First-principles data

Q: What does phonons at Γ and the response to a field (r2SCAN+rVV10) give for LiYSnTe3 (Imm2) (temperature: 600, bands: hse06, carriers: holes, doping: 19)?
A: The static dielectric constant εs (AMSET input) is 41.4 and the effective polar phonon frequency in energy units is 21 meV.

Q: What does r²SCAN give for BaOsIrB2 (Cccm)?
A: The elastic shear modulus is 52 GPa and the Young's modulus (Y) is 133 GPa.

Task: estimate the r2SCAN+U result for CuBe4AlO6 (R-3m) (temperature: 300).
Answer: lattice thermal conductivity along the c axis at 300 K (BTE, r2SCAN+U) 42.88 W/(m·K)

Task: estimate the AMSET without the carriers' screening of phonons (r2SCAN's bands fitted to HSE06's, with spin-orbit coupling) result for Cu2TiSe3 (Pmmn) (temperature: 600, bands: hse06, carriers: holes, doping: 19).
Answer: Seebeck coefficient calculated with AMSET at 600 K and a hole concentration of 10¹⁹ cm⁻³ 466 μV/K

Task: estimate the r2SCAN+rVV10 result for a (211) slab of GeTe3 (P4/mmm).
Answer: surface energy σ 0.23 J m-2

Task: estimate the r²SCAN result for Gd4Sc4W3MoO24 (P1) (remark: the magnetic order is undecided).
Answer: max. atomic moment 6.87 Bohr magnetons, spontaneous magnetization 0.00 T and FM stabilisation energy against the most favourable competing order -1 meV per magnetic atom

Task: estimate the r²SCAN result for Au4Ga3RhO8 (P63/mmc).
Answer: D_calc 10.45 g cm⁻³, decomposition energy (negative if stable) 7 meV per atom and energy of cohesion 4.32 eV per atom

Q: What does r2SCAN+U, an upper bound give for Mg2Zn3Ti5O15 (R-3)?
A: The polar well depth is 0.0 meV per atom and the ferroelectric switching barrier is 0.0 meV per atom.

Q: What does r²SCAN give for CsSbTeO6 (Imma)?
A: The cell volume per atom is 14.9 Å^3/atom.

Task: estimate the r²SCAN result for a (111) slab of MgVN2 (P2/c).
Answer: surface energy σ 1.12 J m-2

Q: What does GGA-PBEsol give for the (001) surface of Na3C6S (Immm)?
A: The surface energy σ is 0.26 J m-2.

Q: What does an optimally tuned hybrid (PBE-based) give for TlCu3In6GeSe13 (R3)?
A: The optimally tuned short-range exact-exchange fraction is 30.9 % and the Wannier spread Ω of the orbital used for tuning is 2.60 Å².

Q: What does r²SCAN give for Li4Cu3Ge2C6 (P321)?
A: The enthalpy of formation is -0.12 eV per atom.

Task: estimate the Meep, on r2SCAN with the gap of HSE06 result for InSnO2 (I4/mmm).
Answer: wire-grid polarizer extinction ratio at 248 nm 31.4 dB and transmission of the wire grid at 248 nm 45 %

Task: estimate the r²SCAN result for Sn2GeO6 (P42/mnm).
Answer: cell volume per atom 11.1 Å^3/atom

Task: estimate the r²SCAN result for Li4IrN2 (P63/mmc).
Answer: compression modulus 59 GPa

Q: What does SCAN give for Sc3Ru4Sn (Im-3m)?
A: The net magnetization is 0.00 μB/atom.

Task: estimate the r²SCAN result for a (109) slab of VW2Si6 (I4/mmm).
Answer: surface energy σ 2.44 J m-2

Q: What does rev-vdW-DF2 give for BiTaS2 (P63/mmc)?
A: The net magnetization is 0.00 μB/atom.

Task: estimate the G₀W₀@r2SCAN result for CaTi2SnO6 (R3).
Answer: calculated minimum direct gap minus fundamental gap from G0W0, excluding exciton binding 0.12 eV

Q: What does HSE06 with spin-orbit coupling where it matters, averaged at 300 K, over all directions give for BeAlAsSe (R3m)?
A: The average effective mass of holes with the HSE06 hybrid functional is 0.43 mₑ.

Task: estimate the Boltzmann equation in r2SCAN result for AuZn2InSb8 (P21) (temperature: 300).
Answer: average lattice thermal conductivity at 300 K from the Boltzmann transport equation with r2SCAN 2.58 W/(m·K), r2SCAN BTE phonon thermal conductivity κph in the direction of poorest heat conduction at 300 K 2.40 W/(m·K), max-to-min anisotropy ratio of the phonon thermal conductivity at 300 K from r²SCAN BTE calculations 1.17, average frequency-normalised phonon linewidth at 300 K (Boltzmann transport, r2SCAN) 1.49 % and ratio of coherence conductivity κc to total lattice thermal conductivity κL at 300 K (BTE with the r2SCAN functional) 2.88 %

Q: What does r²SCAN give for Nd4Cd15S21 (P31m)?
A: The cell volume per atom is 26.5 Å^3/atom.

Q: What does r²SCAN give for SiO2 (I-42d)?
A: The net magnetization is 0.00 μB/atom.

Q: What does phonons alone in r2SCAN, at 300 K give for La2Zn3Ga5 (P-4m2) (spin-orbit: if heavy)?
A: The r2SCAN electron-phonon resistivity at 300 K, SOC-corrected where applicable is 23.30 μΩ cm and the electron mean free path λ at 300 K (r2SCAN, with any SOC correction) is 12.6 nm.

Task: estimate the r²SCAN result for tetragonal Mo2B.
Answer: cell volume per atom 12.2 Å^3/atom
In the lab, Mo2B (I4/mcm) shows a volume of 12.15 Å³/atom (diffraction).

Q: What does GGA-PBEsol give for Sc6Zr2C6NH (Fm-3m)?
A: The elastic shear modulus is 126 GPa and the Young's modulus (Y) is 306 GPa.

Q: What does HSE give for SiAs2O7 (P63/m)?
A: The cell volume per atom is 12.9 Å^3/atom.

Q: What does Boltzmann equation in the hybrid HSE06 give for CuAl3SiAs4Se (P1) (temperature: 300)?
A: The average lattice thermal conductivity at 300 K (HSE06) is 11.8 W/(m·K), the lattice thermal conductivity along the least conductive direction at 300 K (BTE, HSE06) is 11.46 W/(m·K), the HSE06 Boltzmann-transport lattice thermal conductivity anisotropy (highest/lowest direction) at 300 K is 1.09, the mean ratio of phonon linewidth to phonon frequency at 300 K from the Boltzmann equation with HSE06 force constants is 0.80 % and the wave-like tunneling fraction of κL at 300 K from the Boltzmann transport equation with HSE06 is 0.77 %.

Task: estimate the r2SCAN+rVV10 result for K2Ba6Cd7Sn9Ge30 (R3).
Answer: cell volume per atom 26.2 Å^3/atom

Q: What does r2SCAN+U give for LiCuO (I4/mmm)?
A: The compression modulus is 80 GPa.

Task: estimate the r2SCAN+rVV10 result for La3Ac4Te8 (I4/mmm).
Answer: cell volume per atom 38.0 Å^3/atom